First-principles data

According to PBE, trigonal ordered Mg0.25Zn0.75Se [P3m1] (+3% biaxial strain in the (0001) plane) has a strain energy E_s of 12.53 meV atom⁻¹ and a direction-averaged in-plane stress σ_ip (positive for tension) of 2.941 GPa.

At the r2SCAN level, monoclinic Ta3VO8 [P2/m] (-1% biaxial strain in the (001) plane) shows a mean density of states in a window of roughly ±0.4 eV centred on E_F of 0.323 states/eV per atom, a spin polarisation near the Fermi level of 38.56 %, a largest local spin magnetic moment μ_spin of 2.255 μ_B and a direction-averaged in-plane stress σ_ip (positive for tension) of -2.134 GPa.

At the PW91 level, trigonal CoAuCu [P3m1] (at 2.5 GPa) shows a magnetic moment per atom of 0.00 Bohr magnetons per atom.

According to PBEsol, rhombohedral In2GaAlS6 [R3] has a conduction-band effective mass of 0.11 m_e.

According to PBE, trigonal Al6P5N [P31m] (remark: without LO-TO splitting) has a maximum zone-center phonon frequency (no LO-TO splitting) of 577 1/cm.

According to CHGNet 0.3.0 (machine-learned potential), CdZn3Te4 [P3m1] (-2.4% biaxial strain in the (0001) plane) has a V/N of 30.5 A^3/atom.

At the PBE level, orthorhombic WMoIrPt [Pmm2] (+2% uniaxial strain along [001], other dimensions held) shows a mean density of states in a window of roughly ±0.2 eV centred on E_F of 0.533 states/eV per atom, an average band velocity magnitude at E_F of 5.126 10⁵ m/s, a strain energy E_s of 9.750 meV atom⁻¹ and a uniaxial normal stress (compression negative) of 9.884 GPa.

According to PBEsol, theta-TaN [P-6m2] (at 12 GPa) has a mean density of states in a window of roughly ±0.2 eV centred on E_F of 0.035 states/eV per atom.

At the PBE+U level, LaLuCr2O6 [Pmc21] shows a V/N of 11.7 A^3/atom.

At the PBE+D3(BJ) level, trigonal NbMo3S6Se2 [P3m1] shows a V/N of 18.1 A^3/atom.

According to PBEsol, LaNiInGa [Cmmm] has an E_f of -0.53 eV/atom.

At the HSEsol level, ScPb2NbO6 [Amm2] (+1% biaxial strain in the (100) plane) shows a calculated band gap of 3.80 eV. When unstrained ScPb2NbO6 (alloy, Pm-3m) is measured, the band gap is 3.2 eV (optical absorption edge).

At the r2SCAN level, rhombohedral B4NPSb2 [R3m] (at 1 GPa) shows a length of lattice vector a of 3.389 Å, a c lattice constant of 32.69 Å, a crystallographic density D_x of 5.083 g/cm^3, an average nearest-neighbor distance of 1.925 Å and an average distance from the B site to the atoms in its nearest-neighbour shell of 2.053 Å.

According to HSE06@PBE, orthorhombic CaPbSn2O6 [Amm2] has a calculated direct band gap of 3.623 eV.

According to PBE, TiNb5N6 [Cmmm] has a length of lattice vector a of 4.369 Å, a b-axis length of 13.17 Å, a c lattice constant of 4.403 Å, a crystallographic density D_x of 7.821 g/cm^3 and an average nearest-neighbor distance of 2.168 Å.

According to HSE06@PBE, monoclinic Zn2GaAl3O8 [Cm] (+1.5% biaxial strain in the (001) plane) has a calculated direct band gap of 3.891 eV.